Calculated properties

diyttrium carbide electride (space group R$\bar{3}$m, no. 166) by GGA-PBEsol -> mean atomic volume 22 Å³/atom; vs experiment: volume = 22.71 Å³/atom (diffraction)
NiRu (space group R$\bar{3}$m, no. 166), neutral point defect B$_{i}$, supercell of 32 atoms by GGA-PBEsol -> DOS near E$_F$ (about ±0.4 eV) 1.331 states/eV per atom
zinc-blende boron phosphide, (110)-oriented surface, slab thickness = 6.4 Å by r²SCAN -> surface energy per unit area 2.1 J/m2
NbTa$_5$C$_3$ (space group P1, no. 1), neutral point defect Nb$_{C}$ (next to 1 Nb and 5 Ta), supercell of 36 atoms by r²SCAN -> mean radial shift ⟨Δr⟩ of the defect's first neighbours (negative if inward) 0.290 Å, maximum host-atom displacement 0.661 Å
ordered Ge$_{0.5}$Si$_{2.5}$N$_4$ (space group I$\bar{4}$, no. 82), neutral point defect O$_{i}$, supercell of 28 atoms by HSE06@PBE -> theoretical max. energy gap near E$_F$ 4.685 eV, theoretical E$_{gap}$ (HOMO-LUMO) 4.685 eV
t-selenium, point defect As$_{Se}$, 1 out of 27 by GGA-PBEsol (remark: doubtful) -> energy of substitution 0.2 eV
Ti6SeS5 (space group P-6m2), Te substituting for S (site 2 of 3), 20% Te by r²SCAN (remark: doubtful: the average over energy may be far from the value at the Fermi level itself, and can even change the other way) -> DOS near E$_F$ (about ±0.4 eV) 0.593 states/eV per atom
NiCoGeSi$_3$, film with its surfaces parallel to the (11$\bar{2}$0) planes, thickness: approx. 8 Å by GGA-PBE -> lattice parameter a 6.690 Å, cell parameter along the b axis 6.717 Å, nearest-neighbor distance averaged over all atoms 2.342 Å, vertical distance between the top and bottom atoms 6.201 Å
ZrHf$_2$Se$_6$ (space group P$\bar{3}$m1, no. 164), point defect P$_{Se}$ (site 1 of 3), 1 out of 24 by PBE+D3(BJ) -> energy of substitution 1.8 eV
TiN (space group P63/mmc), neutral N vacancy, 48-atom cell, N-rich by PET-OMat-S (machine-learned potential) -> formation energy 2.8 eV
Sn2PtS5Se (space group P3m1) by rev-vdW-DF2 -> lattice parameter a 3.675 Å, unit cell dimension c 16.82 Å
AgCa (space group Cmcm, no. 63), (010)-oriented surface, slab thickness = 5.7 Å by GGA-PBE -> nearest-neighbor distance averaged over all atoms 3.008 Å, film thickness measured between the outermost atomic centers 3.079 Å, closest atom–atom distance 2.863 Å
Sb2S3 (space group R-3m), sheet, 1 layer by PBE+D3(BJ) -> ionization potential 5.8 eV
ZnIn$_2$S$_4$ (ZIS) (space group P6$_3$mc, no. 186), point defect Fe$_{Zn}$, 1 out of 6 by r2SCAN+D3(BJ) (remark: doubtful: the moment doesn't fit the electron count, so bands are partly filled on this k-mesh) -> net μ$_{spin}$ per cell 4.131 μ_B, largest atomic spin magnetic moment 3.454 μ_B
shandite-type Ni3Sn2S2 (space group R-3m), neutral Sn-on-S antisite, 28-atom cell, from the pure elements by optB88-vdW (remark: doubtful: it includes the strain energy of another functional's geometry) -> formation energy 2.3 eV
PtSnS$_4$ (space group P2/m, no. 10), free-standing 2D crystal, layer number N = 1 by PBE0@PBE -> theoretical energy band gap 2.7 eV